DFT results

formula	space group	experimental value	method	result
AuAgZn2	Fm-3m	-	r²SCAN	elastic constant C44 59.44 GPa; Poisson's ratio (Hill average) 0.400
GaCoF6	R-3	-	PET-OMat-S (machine-learned potential)	elastic constant C44 51.16 GPa; Poisson's ratio (Hill average) 0.121; longitudinal speed of sound in a polycrystal 4.442 km/s; transverse speed of sound in a polycrystal 2.917 km/s; elastic Debye temperature 410.0 K
Ti2Mn2Co2GaAl	P-4m2	-	PET-OMat-S (machine-learned potential)	elastic constant C44 95.46 GPa; Poisson's ratio (Hill average) 0.290; longitudinal speed of sound in a polycrystal 6.351 km/s; transverse speed of sound in a polycrystal 3.455 km/s; elastic Debye temperature 493.8 K
LiCaBN2	I-4m2	-	PET-OMAD-S (machine-learned potential)	elastic constant C44 5.71 GPa; Poisson's ratio (Hill average) 0.402; longitudinal speed of sound in a polycrystal 6.609 km/s; transverse speed of sound in a polycrystal 2.674 km/s; elastic Debye temperature 358.4 K
Ge2SeTe	P4/mmm	-	PET-OMat-S (machine-learned potential)	elastic constant C44 17.50 GPa; Poisson's ratio (Hill average) 0.252; longitudinal speed of sound in a polycrystal 4.018 km/s; transverse speed of sound in a polycrystal 2.312 km/s; elastic Debye temperature 261.3 K
fcc argon	Fm-3m	C44 = 1.17 GPa (single crystal, 82 K, Brillouin scattering), Poisson's ratio = 0.261 (solid, 76.8 K, Hill average of single-crystal elastic constants)	HSE06+D3	elastic constant C44 1.53 GPa; Poisson's ratio (Hill average) 0.117
Ba3Sc2Cr2As2O5	I4/mmm	-	PET-OMat-S (machine-learned potential)	elastic constant C44 41.08 GPa; Poisson's ratio (Hill average) 0.310; longitudinal speed of sound in a polycrystal 5.112 km/s; transverse speed of sound in a polycrystal 2.680 km/s; elastic Debye temperature 339.9 K
BeHg3S2Te2	R3m	-	MACE-MPA-0 (machine-learned potential)	elastic constant C44 11.20 GPa; Poisson's ratio (Hill average) 0.359; longitudinal speed of sound in a polycrystal 3.080 km/s; transverse speed of sound in a polycrystal 1.445 km/s; elastic Debye temperature 159.1 K
Cu3S2Se	R3m	-	PET-OMat-S (machine-learned potential)	elastic constant C44 13.42 GPa; Poisson's ratio (Hill average) 0.425; longitudinal speed of sound in a polycrystal 4.370 km/s; transverse speed of sound in a polycrystal 1.580 km/s; elastic Debye temperature 201.8 K
CuTlSe2	P-4m2	-	BEEF-vdW	elastic constant C44 22.01 GPa; Poisson's ratio (Hill average) 0.334; longitudinal speed of sound in a polycrystal 3.104 km/s; transverse speed of sound in a polycrystal 1.550 km/s; elastic Debye temperature 171.3 K
Rh5Mn	P-3m1	-	SevenNet-l3i5 (machine-learned potential)	elastic constant C44 85.20 GPa; Poisson's ratio (Hill average) 0.296; longitudinal speed of sound in a polycrystal 5.122 km/s; transverse speed of sound in a polycrystal 2.757 km/s; elastic Debye temperature 380.7 K
Rh2CuGe	Fm-3m	-	PBEsol+SOC	elastic constant C44 98.43 GPa; Poisson's ratio (Hill average) 0.348; longitudinal speed of sound in a polycrystal 5.529 km/s; transverse speed of sound in a polycrystal 2.672 km/s; elastic Debye temperature 381.2 K
CoAlF6	R-3	-	PET-OMat-S (machine-learned potential)	elastic constant C44 52.02 GPa; Poisson's ratio (Hill average) 0.085; longitudinal speed of sound in a polycrystal 4.990 km/s; transverse speed of sound in a polycrystal 3.360 km/s; elastic Debye temperature 477.9 K
YSc2Ga2N5	R3m	-	PET-OMAD-S (machine-learned potential)	elastic constant C44 70.53 GPa; Poisson's ratio (Hill average) 0.320; longitudinal speed of sound in a polycrystal 7.169 km/s; transverse speed of sound in a polycrystal 3.690 km/s; elastic Debye temperature 552.4 K
CoPd3Pt3	R3m	-	EAM (force field)	elastic constant C44 55.05 GPa; Poisson's ratio (Hill average) 0.381; longitudinal speed of sound in a polycrystal 4.575 km/s; transverse speed of sound in a polycrystal 2.008 km/s; elastic Debye temperature 278.7 K
CsTlHg2Sb2	P-3m1	-	r²SCAN	elastic constant C44 11.78 GPa; Poisson's ratio (Hill average) 0.293; longitudinal speed of sound in a polycrystal 2.377 km/s; transverse speed of sound in a polycrystal 1.286 km/s; elastic Debye temperature 129.0 K